r²SCAN+D3(BJ) run on trigonal AlPSnS (P3m1, trigonal) finished: incompressibility = 34 GPa
OFR2 run on rhombohedral Co2Sb3 (R-3c, rhombohedral), with the lattice vectors of Mo2Sb3 finished: DOS near E_F (about ±0.2 eV) = 0.849 states/eV per atom
r²SCAN+SOC run on MgTiRh4Zn2 (P4/mmm), P4/mmm order with 33% unlike pairs finished: DOS near E_F (about ±0.4 eV) = 0.347 states/eV per atom
PET-OMat-S (machine-learned potential) run on tetragonal AuCu2Ag (P4/mmm, tetragonal) (remark: without LO-TO splitting) finished: highest Γ-point phonon frequency = 194 cm^-1
DFT (LDA) run on monoclinic WSn2S4Se2 (C2/m, monoclinic) finished: DOS near E_F (about ±0.2 eV) = 0.547 states/eV per atom
HSE06+D3 run on monoclinic S (C2/c, monoclinic), external pressure of 6 GPa finished: atomic volume = 19.6 Å³/atom; vs experiment: S (C2/c) at ambient pressure: volume = 24.55 Å³/atom (163 K, diffraction)
DFT-PBEsol run on hexagonal Ru7Ir3 (P-6m2, hexagonal) finished: atomic volume = 13.5 Å³/atom
rev-vdW-DF2 run on rhombohedral Te2As2Se (R-3m, rhombohedral) finished: atomic volume = 26.6 Å³/atom
rev-vdW-DF2 run on tetragonal Ni4IrPdGe2 (P-4m2, tetragonal) finished: calculated E_g = 0.00 eV
MACE-MPA-0 (machine-learned potential) run on Sc3Ru2Ga (P4/mmm) finished: ΔH_f = -0.64 eV/atom
MACE-MPA-0 (machine-learned potential) run on TaNb2Mn3 (I4/mmm), I4/mmm order with 67% unlike pairs finished: atomic volume = 14.4 Å³/atom
hybrid DFT (HSE06) run on ZnY2Cu2 (P4/mbm) (remark: doubtful: it includes the strain energy of another functional's geometry) finished: ΔH_f = -0.27 eV/atom
OFR2 run on hexagonal Ni3In2Bi (P63/mmc, hexagonal) finished: calculated E_g = 0.00 eV
PET-OMat-S (machine-learned potential) run on tetragonal Mn3Au5 (P4/mmm, tetragonal) finished: frequency of the lowest Γ-point optical mode (negative values denote imaginary frequencies) = 49.08 cm^-1
DFT-PBEsol run on y-Y2Si2O7, -1% biaxial strain parallel to (001) finished: total energy per atom referenced to zero strain = 2.051 meV/atom, half-trace of the in-plane stress tensor (compression negative) = -2.358 GPa
PET-OMAD-S (machine-learned potential) run on orthorhombic TaW3 (Immm, orthorhombic), -1.5% biaxial strain parallel to (100) finished: total energy per atom referenced to zero strain = 9.016 meV/atom, half-trace of the in-plane stress tensor (compression negative) = -6.112 GPa
HSE12 run on monoclinic C6H9N3S2 (P21, monoclinic) finished: calculated lowest direct band-gap energy E_dir = 3.224 eV, hole effective mass m_h* harmonically averaged over directions = 2.750 m_e
HISS run on tetragonal Ca3Ag2Sn (P4/mmm, tetragonal) finished: frequency of the lowest Γ-point optical mode (negative values denote imaginary frequencies) = 61.09 cm^-1
SCAN run on orthorhombic CrMn3Ni2 (Amm2, orthorhombic) finished: DOS near E_F (about ±0.2 eV) = 1.233 states/eV per atom
rVV10 run on C4H6N4O3S2 (P-1) finished: effective mass of electrons = 2.68 m_e
B1WC run on triclinic CuAgSb2O4 (P1, triclinic) finished: calculated E_g = 2.56 eV
HSE06+D3 run on orthorhombic CH4N2Te (P21212, orthorhombic), external pressure of 0.5 GPa finished: atomic volume = 13.4 Å³/atom
HSEsol run on tetragonal Sc2FeAl4Ga2 (I4/mmm, tetragonal) finished: incompressibility = 100 GPa
HLE17 run on orthorhombic GeH3Cl (Cmc21, orthorhombic), -2% biaxial strain parallel to (001) (remark: doubtful) finished: hole effective mass m_h* harmonically averaged over directions = 2.209 m_e